Simulation summary

DFT-LDA gives Rb2PdTe2 (rubidium palladium telluride) (space group Immm) a theoretical Eg (direct) of 1.243 eV.
WC predicts that cubic perovskite LaAlO3 (-1.5% [110] uniaxial strain) has a theoretical Eg (direct) of 3.380 eV. In experiments on unstrained LaAlO3 (R-3c), the band gap is 5.6 eV (single crystal, optical measurement).